Calculations on CsCl-type AuMg with DFT (PBE) yield a cell volume per atom of 18.1 Å³ per atom. In experiments on it, the volume is 17.31 Å³/atom (diffraction).

With DFT (PBEsol), we obtain for MoAg [P4/nmm] an ab-plane ρ × λ of 8.768 10⁻¹⁶ Ω m² and a ρ_0 × λ (∥ c) of 10.46 10⁻¹⁶ Ω m².

Calculations on AlNaGe [P4/nmm, No. 129] with r2SCAN meta-GGA yield an a-axis length of 4.147 Å, a c-axis lattice parameter of 7.353 Å, a density of 3.220 g/cm^3 and an avg. NN distance r_NN of 2.776 Å. Experiment gives it a = 4.164, c = 7.427 Å (diffraction).

Calculations on Ti2MoCN2 [P3m1] (on the lattice of Ti2HfCN2) with DFT (PBE) yield a density of states N(E) averaged over approximately E_F ± 0.2 eV of 0.520 states/eV per atom.

Calculations on LiBGeO4 [I-4] with GLLB-SC yield a calculated energy band gap of 7.86 eV.

With WC, we obtain for hafnium silicate [I41/amd, No. 141] a hole effective mass (harmonic mean over directions) of 2.215 mₑ.

Calculations on rock-salt CaTe [Fm-3m] with HSE06 hybrid DFT yield a calculated energy band gap of 2.25 eV. Measurements on it find an optical gap of 4.1 eV.

With GW (G₀W₀@PBE), we obtain for cubic cadmium selenide [F-43m, No. 216] a calculated energy band gap of 1.26 eV. Measurements on it find a band gap of 1.7 eV (zincblende, 300 K).

With PET-OMAD-S (machine-learned potential), we obtain for L12 Au3Li a shear modulus (VRH average) of 41.65 GPa, a modulus of elasticity (Hill average) of 112.0 GPa, a C11 of 161.9 GPa, a C12 of 98.64 GPa, a C44 of 50.07 GPa and a VRH Poisson's ratio of 0.344.

Calculations on Bi2Pb2Ca [P-3m1, No. 164] with DFT (PBEsol) yield a C11 of 39.73 GPa, a C12 of 40.74 GPa, a C13 of 29.20 GPa, a C33 of 41.99 GPa and a C44 of 1.64 GPa.

With DFT (PBEsol), we obtain for NiHfGe [F-43m, No. 216] a compression modulus of 160 GPa.

With r2SCAN meta-GGA, we obtain for rock salt titanium carbide a density of states N(E) averaged over approximately E_F ± 0.2 eV of 0.130 states/eV per atom, an orientationally averaged unscreened plasma frequency of 3.824 eV and a directionally averaged resistivity–mean free path product of 23.36 10⁻¹⁶ Ω m².

With EAM (force field), we obtain for fluorite-type platinum dialuminide ((110) plane strained biaxially by +0.8%) a strain-induced change in total energy of -0.655 meV atom⁻¹ and a mean in-plane normal stress in the tension-positive convention of -0.809 GPa.

Calculations on hcp lutetium (uniaxially strained by +2% along [0001]) with r2SCAN meta-GGA yield a ρ_ph(300 K) in the ab plane of 85.79 μΩ cm, a phonon-induced electrical resistivity in the c direction at room temperature of 37.12 μΩ cm, an EPC constant λ of 0.720 and an electronic mean free path at room temperature of 2.043 nm. In the lab, unstrained Lu (P63/mmc) shows a resistivity of 76.6 μΩ cm (in the basal plane, 295 K, handbook value), a resistivity of 34 μΩ cm (single crystal, along c, at standard temperature) and an electron–phonon coupling constant of 0.31.

With DFT-LDA, we obtain for ordered K0.75Na1.25S [P-43m, No. 215] an effective mass of electrons of 0.30 mₑ.

Calculations on B1 magnesium selenide with SCAN yield a cell volume per atom of 20.4 Å³ per atom.

Calculations on TiCuAl2 [P3m1] with PW91 yield a calculated energy band gap of 0.00 eV.

Calculations on YNaSe2 [R-3m, No. 166] with PET-OMAD-S (machine-learned potential) (remark: without LO-TO splitting) yield a maximum zone-center phonon frequency (no LO-TO splitting) of 214 1/cm.

Calculations on tetragonal PTO ((001) plane strained biaxially by -2.4%) with DFT (PBEsol) yield a calculated energy band gap of 1.75 eV.

With DFT (PBE), we obtain for Cu2SiO3 [Cmc21, No. 36] a formation energy per atom of -1.41 eV/atom.

Calculations on ordered ZnSe0.75S0.25 [P-43m, No. 215] with AM05 yield an excess enthalpy over a mechanical mixture of F-43m ZnSe and F-43m ZnS of 7.065 meV atom⁻¹.

Calculations on HfSiC2 [P-4m2] (+1.5% biaxial strain in the (001) plane) with DFT (PBEsol) yield a shear modulus (VRH average) of 45.64 GPa, a modulus of elasticity (Hill average) of 125.4 GPa, a C11 of 297.7 GPa, a C12 of 67.73 GPa, a C13 of 127.5 GPa and a C33 of 245.5 GPa.

Calculations on ordered Mg0.5Zn0.5Te [P63mc, No. 186] with GLLB-SC yield a hole effective mass (harmonic mean over directions) of 0.338 mₑ.

Calculations on SnZnLu [F-43m, No. 216] with DFT-LDA yield a lowest q = 0 optical phonon frequency ν_opt (minus sign if imaginary) of 137.9 1/cm.